## Al3Ti4 (P6/mmm, no. 191)
DFT (LDA) results
volume per atom: 15.4 Å³ per atom

## Ag2HfSe3 (Imm2)
MS-B86bl results
volume per atom: 27.7 Å³ per atom

## Cu2Al3 (P-3m1)
HISS results
volume per atom: 14.6 Å³ per atom

## Ge2In2S7 (C2/m, no. 12)
vdW-DF-cx results
volume per atom: 24.8 Å³ per atom

## AgAl2NaS4 (I-4, no. 82), biaxial ε∥ = +2%, (001) plane
hybrid DFT (HSE06) results
volume per atom: 22.2 Å³ per atom

## I6PoRb2 (I4/m, no. 87)
r²SCAN0+SOC results
volume per atom: 45.8 Å³ per atom

## Bi3ClO4 (P4/mmm, no. 123)
r²SCAN+D4 results
volume per atom: 17.3 Å³ per atom
expt.: Bi3ClO4 (C2/c): volume 18.66 Å³/atom (293 K, diffraction)

## ZrHf3Al2C2 (P3m1)
r²SCAN+rVV10 results
volume per atom: 16.6 Å³ per atom

## N2W3 (R-3m, no. 166)
r²SCAN+SOC results
volume per atom: 11.3 Å³ per atom

## Cu2GaTi (P63/mmc, no. 194)
DFT (PBEsol) results
volume per atom: 13.6 Å³ per atom

## 4H-Ge, initial space group P63/mmc
Tersoff (force field) results
volume per atom: 22.6 Å³ per atom
expt.: Ge (Fd-3m): volume 22.64 Å³/atom (298 K, diffraction)

## C2SiZr (P3m1, no. 156), pressurized to 10 GPa
SOGGA11 results
volume per atom: 12.6 Å³ per atom

## Ag2Al (Cm, no. 8)
DFT (r2SCAN) results
volume per atom: 16.6 Å³ per atom

## AgAlMg2Se4 (I-42m, no. 121), biaxial ε∥ = +0.8%, (001) plane
DFT (PBEsol) results
volume per atom: 25.2 Å³ per atom

## As2Bi3La6Sb (C2/m, no. 12), pressurized to 6 GPa
DFT (PBEsol) results
volume per atom: 29.9 Å³ per atom

## ordered NaGaSe0.5Te1.5 (C2, no. 5)
hybrid DFT (HSE06) results
volume per atom: 32.2 Å³ per atom